DFT results

compound  symmetry  system  observed  theory  remark  result
Nb$_2$CSi  Imm2  on the lattice of W2CSi  -  r2SCAN  -  mean distance to the nearest neighbour 2.201 Å; mean distance from the Nb site to its 2 nearest neighbours 2.365 Å
Pb4SeS2Te  C2/m  -  -  LDA  -  shear modulus (Hill average) 33.78 GPa; Young's modulus (Hill average) 85.03 GPa; highest zone-centre vibration of the computed cell 189.3 cm⁻¹; Poisson's ratio (Hill average) 0.259; longitudinal speed of sound in a polycrystal 3.496 km/s; transverse speed of sound in a polycrystal 1.995 km/s
TiCoSi  P4/nmm  -  -  PBEsol  -  formation energy -0.8 eV/atom
rhombohedral LaFeO3  R-3c  -  LaFeO3 (Pnma): ordered moment 4.4 μB (for Fe, 110 K, neutron powder diffraction)  r2SCAN  -  density of states within about 0.4 eV of the Fermi level 0.186 states/eV per atom; spin polarisation near the Fermi level -29.73 %; largest spin moment on one atom 4.044 μB
OsNbLiGe  F$\bar{4}$3m  -  -  HSE03  -  electron effective mass 0.34 m_e
ordered Hf$_2$CSi$_{0.5}$Sn$_{0.5}$  P$\bar{6}$m2  -  -  PET-OMAD-S (machine-learned potential)  -  lowest optical phonon at the zone centre (negative if imaginary) 56.28 cm⁻¹
CsRbTe  P4/nmm  -3% biaxial strain in the (001) plane  -  DD-RSH-CAM  -  calculated band gap 3.7 eV
CsRbSbF5  Amm2  +1.6% biaxial strain in the (100) plane  -  DSH  -  calculated band gap 8.6 eV
VRb$_2$AgO$_4$  I$\bar{4}$2m  at 2.5 GPa  -  PBEsol  -  calculated smallest direct gap 2.709 eV
AgNaS  Cmme  -  -  PBEsol+D3(BJ)  doubtful: it relaxed to a cell whose proportions differ from the given one's by over 8%  calculated band gap 2.1 eV
CdAg$_2$GeSe$_2$Te$_2$  C2  -1% uniaxial strain along [010]  -  PET-MAD-S 1.6 (machine-learned potential)  -  volume 29 Å³/atom
Li$_2$Ni$_3$Ba  P6/mmm  -  -  r2SCAN  -  volume 16 Å³/atom
TiTa2W3  Cmm2  -  -  HSE06  -  density of states within about 0.2 eV of the Fermi level 0.750 states/eV per atom
ordered AlSb$_{0.75}$As$_{0.25}$  Pm$\bar{3}$m  -  -  r2SCAN  doubtful  density of states within about 0.4 eV of the Fermi level 0.444 states/eV per atom
black P  -  +4.5% shear strain between [100] and [001]  -  r2SCAN+D3(BJ)  -  density of states within about 0.2 eV of the Fermi level 0.020 states/eV per atom; energy relative to the unstrained cell 7.966 meV/atom; shear stress 2.915 GPa
MoZrTa$_2$P$_4$  Pmm2  -  -  MACE-MPA-0 (machine-learned potential)  -  bulk modulus 178 GPa
In2Ga2P3Sb  Amm2  -  -  PBEsol+D3(BJ)  -  formation energy -0.1 eV/atom
Zn$_3$La$_2$  P$\bar{3}$m1  on the lattice of Sr2Zn3  -  r2SCAN  doubtful  Drude plasma energy (along c) 1.741 eV
Ru$_3$W$_4$  R3m  -  -  PBEsol  -  density of states within about 0.2 eV of the Fermi level 1.048 states/eV per atom; shear modulus (Hill average) 69.77 GPa; Young's modulus (Hill average) 193.6 GPa; elastic constant C11 433.4 GPa; elastic constant C12 214.3 GPa; elastic constant C13 211.1 GPa
ZnPt$_2$Y  I4/mmm  -  -  M06-SX  -  calculated band gap 0.0 eV
Zr$_2$CS MAX phase  -  -1.5% biaxial strain in the (10-10) plane  -  HSE03  -  density of states within about 0.2 eV of the Fermi level 0.184 states/eV per atom
Mg3Cd2HgSe6  P3m1  -  -  LDA  -  electron effective mass 0.07 m_e
Ti$_2$LaSi$_4$  I4/mmm  -  -  PBEsol  without LO-TO splitting  highest zone-center phonon 360 cm-1
AgPt$_2$Ta  P4/mmm  -  -  HSE06  -  formation energy -0.5 eV/atom
tetragonal PtS  -  -  volume 18.36 Å³/atom (diffraction)  LDA  -  volume 18 Å³/atom
Ir$_2$Zr$_2$Ca  I4/mmm  -1.5% biaxial strain in the (001) plane  -  PBEsol  without LO-TO splitting  highest zone-center phonon 248 cm-1
NaAlBiH  P63mc  -  -  HSE06  -  volume 24 Å³/atom
CaSrF2  R-3m  -  -  HSE06  -  elastic Debye temperature 262.6 K
AlCd$_2$LiSe$_4$  I$\bar{4}$  at 4 GPa  -  r2SCAN  -  lattice constant a 5.758 Å; lattice constant c 11.51 Å; density 5.000 g/cm³; mean distance to the nearest neighbour 2.429 Å; shortest distance from Se to its first shell of neighbours 2.361 Å; longest distance from Se to its first shell of neighbours 2.614 Å
IrKS$_2$  P$\bar{3}$m1  -  -  PBEsol  -  long-wavelength refractive index (mean over directions) 2.975
SnAg$_2$BeS$_4$  I$\bar{4}$2m  -  -  MS1  -  formation energy -0.4 eV/atom
TiAgInSn  Pmmm  -  -  PBEsol  -  Poisson's ratio (Hill average) 0.337; longitudinal speed of sound in a polycrystal 4.156 km/s; transverse speed of sound in a polycrystal 2.063 km/s; elastic Debye temperature 258.1 K